Ag₂HgSiO₄ [I4̄2m]; PBEsol; cell volume per atom: 14.3 Å³/atom
In₃AlNSb₃ [Amm2], +4.5% shear, axes [010] and [001]; r²SCAN; average nearest-neighbor distance: 2.426 angstrom; minimum distance from In to its nearest neighbors: 2.213 angstrom; d_max from In to its first coordination shell: 2.389 angstrom
ScTaN₂O [Pmc2₁], constrained to the YTaN₂O lattice; r²SCAN; lowest q = 0 optical phonon frequency ν_opt (minus sign if imaginary): 69.70 cm⁻¹; orientationally averaged electronic relative permittivity ε_r,∞: 7.879; long-wavelength index of refraction (isotropic average): 2.807
Cs2Na3LiF6 [C2]; r²SCAN (remark: doubtful); orientationally averaged effective hole mass (harmonic average): 2.290 m₀
Ti₃Ir₂NiGa₃ [P6̄2m]; r²SCAN+rVV10; average DOS within approximately ±0.2 eV of the Fermi level: 0.209 states/eV per atom
Hg₆ZnS₂Se₅ [R3m]; PBEsol; cell volume per atom: 26.9 Å³/atom
Co2FeSi [Fm-3m], +2.25% biaxial strain in the (001) plane, other dimensions held; rSCAN; average DOS within approximately ±0.2 eV of the Fermi level: 0.167 states/eV per atom; mean Fermi velocity ⟨v_F⟩: 9.375 10⁵ m/s; spin polarisation in the vicinity of the Fermi level: 76.96 %; maximum atom-resolved spin moment: 3.120 Bohr magnetons [experiment: unstrained Co2FeSi (L2_1 full Heusler, Fm-3m): ordered moment 2.6 μB (for Fe, 300 K, XMCD at L2)]
Ti₄IrPd [P4/mmm]; PBEsol; C33: 207.3 GPa; C44: 110.1 GPa; Poisson's ratio (Hill): 0.302; longitudinal sound velocity v_l (polycrystalline): 5.591 km/s; speed of sound (shear waves, polycrystal): 2.976 km/s; Debye temperature Θ_D from the average sound velocity: 399.5 K
ZrZnSn₂ [P4/mmm]; r²SCAN; cell volume per atom: 21.1 Å³/atom
Mg4ZnO5 [I4/m], +1.5% biaxial strain in the (100) plane, other dimensions held; r²SCAN; average nearest-neighbor distance: 2.102 angstrom; minimum distance from Zn to its nearest neighbors: 2.136 angstrom; d_max from Zn to its first coordination shell: 2.171 angstrom
4H-zinc sulfide [P6₃mc], under biaxial strain of +3.6% in the (0001) plane, other dimensions fixed; GLLB-SC; calculated band gap E_g: 3.29 eV [experiment: unstrained ZnS (4H, P63mc): band gap 3.85 eV]
chromium(III) fluoride [R3̄c]; PBEsol; cell volume per atom: 11.6 Å³/atom